Al2SbBi, (110) film, about 9 Å thick; DFT (PBEsol); electron affinity χ 4.10 eV
Ni6PdCo5 (Cmmm); r2SCAN meta-GGA; calculated bandgap 0.00 eV
Ni2PdPt(11-20) surface (R-3m), thickness t = 5.3 Å; r2SCAN meta-GGA; surface energy per unit area 2.00 J m-2
NbSc2LiO6 (R3), Co on the Li site (Co_Li), 1 of 4 replaced; DD-PBE0; calculated ε(lowest unoccupied) − ε(highest occupied) 2.368 eV; net magnetic moment of the simulation cell (spin only) 2 Bohr magnetons; highest spin moment of any atom 1.972 Bohr magnetons
Co2Ge3 (C2/c); r2SCAN meta-GGA; minimum nearest-neighbour distance 2.264 Å
CuLaCaSe2Te (Cmcm), Pb on the Cu site (Pb_Cu), 1 of 6 replaced; vdW-DF3-opt1; ΔE_sub 2.19 eV
RhZrMg (Pnma), Cu on the Rh site (Cu_Rh), 1 of 8 replaced; HSE06 hybrid DFT; ΔE_sub 1.78 eV
Al4InAg3La2 (P-4m2), Li on the Ag site (Li_Ag) (5-fold site), 1 of 12 replaced; r2SCAN meta-GGA; ΔE_sub 0.76 eV
PbScIO6 (P312), neutral interstitial Cu atom (Cu_i), supercell size: 27 atoms; SOGGA; net magnetic moment of the simulation cell (spin only) 1 Bohr magnetons; highest spin moment of any atom 0.387 Bohr magnetons
Ag, Al at a substitutional site (Al_Ag), 1 of 27 replaced; r2SCAN meta-GGA; ΔE_sub -0.06 eV
ZnCaSbH(11-20) surface (R-3m), thickness t = 6.5 Å; optB88-vdW; IP 4.12 eV
CsPbBr3 (R-3c), Bi substituting for Pb, 1 in 6; DSH; calculated maximum gap around the Fermi energy 2.261 eV; calculated ε(lowest unoccupied) − ε(highest occupied) 0.000 eV
PdTi, (100)-oriented film, about 11 Å thick, with platinum in place of the outermost palladium; HSE06 hybrid DFT; calculated bandgap 0.00 eV
Bi2InAu3 (C2/m), Zn on the In site (Zn_In), 1 of 6 replaced; vdW-DF3-opt2 (remark: doubtful); density of states N(E) averaged over approximately EF ± 0.4 eV 0.329 states/eV per atom
ZrIr4Sn6, (001) film, about 10 Å thick (on the ordered crystal's own axes); r2SCAN meta-GGA; WF 4.71 eV
AgSbS2 (Pnma); PET-OMAD-S (machine-learned potential); atomic volume 22.8 A^3/atom; vs expt.: AgSbS2 (C2/c): volume = 23.17 Å³/atom (diffraction)
MoLaO4(010) surface (C2/c), thickness t = 17.2 Å; r2SCAN meta-GGA; magnetization M 0.17 Bohr magnetons per atom
Pt2PdSb2 (R-3m), Si on the Sb site (Si_Sb), 1 of 14 replaced; MS1; density of states N(E) averaged over approximately EF ± 0.4 eV 0.374 states/eV per atom
Hf3TiSe4Te4 (P3m1), Bi substituting for Se (site 3 of 4), 1 in 12; HSE06+D3(BJ) (remark: doubtful: it includes the strain energy of another functional's geometry); ΔE_sub 3.02 eV
VMo3Se8 (Pmm2), S on the Se site (S_Se) (site 2 of 4), x_S = 6.25%; r2SCAN+D3(BJ); density of states N(E) averaged over approximately EF ± 0.4 eV 0.328 states/eV per atom
SnPt3SeS7 (Cm), Au on the Pt site (Au_Pt) (site 3 of 3), x_Au = 8.33%; HISS (remark: doubtful: the step to a band edge, which was taken from another method's bands, may not hold here); calculated maximum gap around the Fermi energy 0.930 eV; calculated ε(lowest unoccupied) − ε(highest occupied) 0.930 eV
Nb2Sr3O7 (I4/mmm), neutral vacancy on the Nb sublattice (V_Nb), supercell size: 24 atoms, reference: pure elements; r2SCAN meta-GGA; formation energy 5.86 eV
Mg2KRbH6 (P4/mmm), Cs on the K site (Cs_K), 1 of 4 replaced; DFT (PBEsol); ΔE_sub 0.29 eV
BeCsF3(100) surface (P2_12_12_1), thickness t = 9.6 Å; r2SCAN meta-GGA; electron affinity χ 0.40 eV
TaN (P-62m), Na substituting for Ta (6-fold site), 1 in 18; r2SCAN-L (remark: doubtful: it includes the strain energy of another functional's geometry); ΔE_sub 2.52 eV
Pd7Au (Fm-3m), Co substituting for Pd (next to 2 Au and 10 Pd), 14.3% Co; rev-vdW-DF2+SOC (remark: doubtful); net magnetic moment of the simulation cell (spin only) 4.019 Bohr magnetons
Ga3In5PAs7 (Pmm2), Si on the Ga site (Si_Ga) (next to 3 As and 1 P), 1 of 6 replaced; SevenNet-0 (machine-learned potential); ΔE_sub 0.67 eV
α-quartz GeO2, Li on the Ge site (Li_Ge), 1 of 9 replaced; r2SCAN+rVV10; ΔE_sub 6.83 eV
In2SbP (P-4m2); DFT-LDA; atomic volume 29.1 A^3/atom
NbZr5C5 (C2/m); r2SCAN+SOC (remark: doubtful: it includes the strain energy of another functional's geometry); formation energy -0.93 eV atom⁻¹
SnPt2U(11-20) surface (P6_3/mmc), thickness t = 4.1 Å; MACE-MPA-0 (machine-learned potential); surface energy per unit area 1.01 J m-2
Ga5InSb6 (P1), Cd on the In site (Cd_In), 1 of 4 replaced; DFT-LDA (remark: doubtful: it includes the strain energy of another functional's geometry); ΔE_sub 0.39 eV